With SevenNet-0 (machine-learned potential), we obtain for rhombohedral GdRbO₂ (R3̄m) a formation energy of -2.44 eV/atom.
Calculations on orthorhombic ordered GeS₀.₂₅Se₀.₇₅ (Pmmm) with DFT-LDA (remark: doubtful: it includes the strain energy of another functional's geometry) yield a formation energy of -0.24 eV/atom.
With DFT-LDA, we obtain for alpha-quartz SiO2 (P3121) (remark: doubtful: it includes the strain energy of another functional's geometry) a formation energy of -3.16 eV/atom. Measurements on it find a formation enthalpy of -3.147 eV/atom (298 K, Kubaschewski thermochemical tables).
With HSE06 hybrid DFT, we obtain for orthorhombic In₂GaNAs₂ (Imm2) (remark: doubtful: it includes the strain energy of another functional's geometry) a formation energy of -0.09 eV/atom.